DFT results

At the PBE+D3 level, β-silicon nitride [P6_3/m, hexagonal] (-0.8% biaxial strain in the (0001) plane) shows an average volume per atom of 10 A^3/atom. In experiments on unstrained Si3N4 (P63/m), the volume is 10.39 Å³/atom (150 K, diffraction). According to DFT-PBEsol, Ge2 Li1 Na1 [Imm2, orthorhombic] has a formation enthalpy of 0.1 eV per atom. At the DFT-PBEsol level, Bi2 Mg4 P2 Pb1 [P4/mmm, tetragonal] shows a near-Fermi-level density of states (DOS, window half-width ≈ 0.2 eV) of 0.602 states/eV per atom. According to PBE0@PBE, Ba1 Ca1 O6 Sn2 [P4/mmm, tetragonal] has a theoretical min. direct gap of 4.871 eV.